Computed values

compound  symmetry  case  functional  remark  calculated bandgap energy [eV]  experiment
CaB2O4  I4/m  -  hybrid DFT (HSE06)  -  7.23  -
Cs₂InBiBr₆  Fm3̄m  ε_biax = -1% in the (001) plane  hybrid DFT (HSE06)  -  1.18  -
Mg2Hg6S5Se3  P3m1  +1.2% biaxial strain in the (11-20) plane  WC  -  0.00  -
W₃GaC₂  P6₃/mmc  -  HSEsol  -  0.00  -
SrCu₂SiS₄  I4̄  -  GW (G0W0@r²SCAN)  -  2.22  SrCu2SiS4 (P3121): band gap = 3.04 eV (powder, 295 K, diffuse reflectance)
C₂₂H₁₂S₂  P2₁  applied [010]–[100] shear of +3%  SCC-DFTB+LJ (tight binding)  doubtful: the cells may differ in a second way, such as a distortion that only some of them made, so their differences needn't come from the stated change  1.77  -
InSnBi  Pnma  -  hybrid DFT (HSE06)  -  0.00  -
Mg₃La₃RuPd₂  P6̄2m  -  BLYP  -  0.00  -
PtTe5  Cmmm  -  HSE03  -  0.00  -
Zr₆FeZn₅  Immm  -  hybrid DFT (HSE06)  -  0.00  -
Ag₂CdSnSSe₃  Amm2  -  MS0  -  0.00  -
SnPbGe₄Si₁₀  Amm2  ε_biax = +0.75% in the (010) plane  hybrid DFT (HSE06)  -  0.91  -